First-principles data

According to HSEsol, the (001) facet of AgZn4 [C2/m, No. 12] (11.6-Å-thick slab) (remark: doubtful: it includes the strain energy of another functional's geometry) has a surface energy σ of 1.04 J/m^2.
At the r2SCAN level, substitutional gallium on the cadmium site (GaCd) in K2CdAsH [P21/m, No. 11] (1 of 8 replaced) shows a substitutional energy of 0.78 eV.
According to r2SCAN-L, a neutral hydrogen interstitial defect (H(i)) in MgZr2In [I4/mmm, No. 139] (32-atom supercell) has an electronic density of states near the Fermi level (within about 0.4 eV) of 0.844 states/eV per atom.
At the HSE06 level, 2H-YCuO2 [P63/mmc, No. 194] shows a computed lowest direct bandgap of 4.071 eV.
At the N12 level, substitutional gold on the palladium site (AuPd) (site 1 of 5) in MgHf3Pd12 [P4/mmm, No. 123] (1 of 24 replaced) (remark: doubtful: it includes the strain energy of another functional's geometry) shows a substitutional energy of -0.29 eV.
At the LDA level, a neutral tin vacancy defect (VSn) (next to 6 Te) in Sn3Ge3STe5 [P1, No. 1] (vs. pure elements, 24 atoms/cell) (remark: doubtful: it includes the strain energy of another functional's geometry) shows a formation energy of 1.03 eV.
At the r2SCAN level, CoPtPdNi [I-4m2, No. 119] (remark: doubtful: the cell isn't fully relaxed) shows a net spin moment of 0.93 Bohr magnetons per atom.
According to PBEsol, the (100) facet of Ag3In [I4/mmm, No. 139] (8.3-Å-thick slab) (remark: doubtful) has an electronic density of states near the Fermi level (within about 0.2 eV) of 0.314 states/eV per atom.
At the r2SCAN level, substitutional cobalt on the nickel site (CoNi) in Ti2NiB2 [P4/mbm, No. 127] (1 of 8 replaced) shows an electronic density of states near the Fermi level (within about 0.4 eV) of 0.551 states/eV per atom.
At the HSE06 level, the (100) surface of Mg4Y3Cu2 [C2/m] (7.7 Å film) shows a vacuum work function of 3.49 eV.
At the r2SCAN level, a (111) film of Rb2ZrBr6 (approximately 12 Å thick, indexed in the ordered unit cell, with Cs on the outermost Rb sites) shows a computed energy band gap of 3.19 eV.
According to r2SCAN+rVV10, substitutional iron on the tin site (FeSn) (site 1 of 2) in SnS2 (tin disulfide) [R-3m, No. 166] (1 of 12 replaced) has a unit-cell parameter a of 3.641 Å, a unit cell dimension c of 53.33 Å, an average of the 6 shortest interatomic distances from the doping site of 2.363 Å and a change in average atomic volume of -1.768 %.
At the PBEsol level, Li3PO4 [I-42m] shows an average volume per atom of 9.6 Å3/atom. When Li3PO4 (Pnma) is measured, the volume is 9.93 Å³/atom (diffraction).
At the PBEsol level, the (100) facet of Fr2AgAuCl6 [I4/mmm, No. 139] (10.9-Å-thick slab) shows an electron affinity (EA) of 5.19 eV.
At the M08-HX level, Cd3SbClI2 [Pm, No. 6] shows a computed widest DOS gap near the Fermi level EF of 3.358 eV and a computed E_LUMO − E_HOMO of 3.358 eV.
At the PBEsol level, a neutral oxygen interstitial defect (O(i)) in Ti5V8 [R-3m, No. 166] (52-atom supercell) shows an electronic density of states near the Fermi level (within about 0.4 eV) of 1.444 states/eV per atom.